Simulation summary

Within MACE-MPA-0 (machine-learned potential), Ba2LaAcO4Br2 (Amm2) (remark: without LO-TO splitting) is found to have a highest phonon wavenumber at q = 0 (without LO–TO splitting) of 527 cm⁻¹.
Within PBEsol, LuF3 (Pm-3m) (-1.2% uniaxial strain along [001]) (remark: without LO-TO splitting) is found to have a highest phonon wavenumber at q = 0 (without LO–TO splitting) of 476 cm⁻¹. As measured, unstrained LuF3 (Pnma) has a highest zone-centre phonon of 528 cm⁻¹ (295 K, polarized Raman).
tetragonal InScY2N4 (I-4m2) was studied in PET-MAD-S 1.6 (machine-learned potential) (remark: without LO-TO splitting), where its highest phonon wavenumber at q = 0 (without LO–TO splitting) equals 465 cm⁻¹.
Within PET-MAD-S 1.6 (machine-learned potential), rhombohedral Ga2Ru3Mo3 (R3m) (remark: without LO-TO splitting) is found to have a highest phonon wavenumber at q = 0 (without LO–TO splitting) of 249 cm⁻¹.
orthorhombic PtNiFe2Ge8 (Immm) was studied in SevenNet-l3i5 (machine-learned potential) (remark: without LO-TO splitting), where its highest phonon wavenumber at q = 0 (without LO–TO splitting) equals 309 cm⁻¹.
rhombohedral BiGaCdTe (R3m) was studied in PET-OMAD-S (machine-learned potential) (remark: without LO-TO splitting), where its highest phonon wavenumber at q = 0 (without LO–TO splitting) equals 182 cm⁻¹.
trigonal Bi4Cd5Sr (P-3m1) was studied in SevenNet-l3i5 (machine-learned potential) (remark: without LO-TO splitting), where its highest phonon wavenumber at q = 0 (without LO–TO splitting) equals 97 cm⁻¹.
hexagonal Al3AgNi8 (P-6m2) was studied in PET-OMat-S (machine-learned potential) (remark: without LO-TO splitting), where its highest phonon wavenumber at q = 0 (without LO–TO splitting) equals 345 cm⁻¹.
tetragonal MoFeMn8Ti10 (I4/mmm) was studied in PBEsol (remark: without LO-TO splitting), where its highest phonon wavenumber at q = 0 (without LO–TO splitting) equals 328 cm⁻¹.
ZrAgSn (P-62m) was studied in PBEsol (remark: without LO-TO splitting), where its highest phonon wavenumber at q = 0 (without LO–TO splitting) equals 181 cm⁻¹.
Within PBEsol, rhombohedral CuCAsS (R3m) (remark: without LO-TO splitting) is found to have a highest phonon wavenumber at q = 0 (without LO–TO splitting) of 1294 cm⁻¹.
Within MACE-MPA-0 (machine-learned potential), tetragonal SnGa2Fe5 (I4/mmm) (remark: doubtful: it relaxed to a cell whose proportions differ from the given one's by over 8%; without LO-TO splitting) is found to have a highest phonon wavenumber at q = 0 (without LO–TO splitting) of 236 cm⁻¹.
ScPd5As (P4/mmm) was studied in MACE-MPA-0 (machine-learned potential) (remark: without LO-TO splitting), where its highest phonon wavenumber at q = 0 (without LO–TO splitting) equals 213 cm⁻¹.
Within PET-OMat-S+D3(BJ) (machine-learned potential), monoclinic C28H20N2O4 (C2/c) (at 3 GPa) (remark: without LO-TO splitting) is found to have a highest phonon wavenumber at q = 0 (without LO–TO splitting) of 3213 cm⁻¹.
monoclinic BiLuO4 (P21/c) was studied in PBEsol (remark: without LO-TO splitting), where its highest phonon wavenumber at q = 0 (without LO–TO splitting) equals 641 cm⁻¹.
Within HSE06, Lu2AsO2 (I4/mmm) (remark: without LO-TO splitting) is found to have a highest phonon wavenumber at q = 0 (without LO–TO splitting) of 602 cm⁻¹.
Rb2SnCl4I2 (I4/mmm) was studied in PBEsol (remark: without LO-TO splitting), where its highest phonon wavenumber at q = 0 (without LO–TO splitting) equals 280 cm⁻¹.
trigonal Sn2Au2ScY (P3m1) was studied in PET-MAD-S 1.6 (machine-learned potential) (remark: without LO-TO splitting), where its highest phonon wavenumber at q = 0 (without LO–TO splitting) equals 206 cm⁻¹.
Within GAM, trigonal AlGa2As2P (P3m1) (remark: without LO-TO splitting) is found to have a highest phonon wavenumber at q = 0 (without LO–TO splitting) of 389 cm⁻¹.
Within HSE06+D3, tetragonal xenon tetrafluoride (XeF4) (I4/m) (at 8 GPa) (remark: without LO-TO splitting) is found to have a highest phonon wavenumber at q = 0 (without LO–TO splitting) of 586 cm⁻¹.
Within r²SCAN+D3(BJ), triclinic C10H8Br2Cl2N2Pd (P-1) (remark: without LO-TO splitting) is found to have a highest phonon wavenumber at q = 0 (without LO–TO splitting) of 3217 cm⁻¹.
Within rVV10, triclinic C10H8ClP3 (P-1) (remark: without LO-TO splitting) is found to have a highest phonon wavenumber at q = 0 (without LO–TO splitting) of 3133 cm⁻¹.
Within PET-OMat-S (machine-learned potential), tetragonal Y4La4Ba (I4/mmm) (remark: without LO-TO splitting) is found to have a highest phonon wavenumber at q = 0 (without LO–TO splitting) of 109 cm⁻¹.
Within PBEsol, orthorhombic Zn3Pt5 (Cmmm) (remark: without LO-TO splitting) is found to have a highest phonon wavenumber at q = 0 (without LO–TO splitting) of 215 cm⁻¹.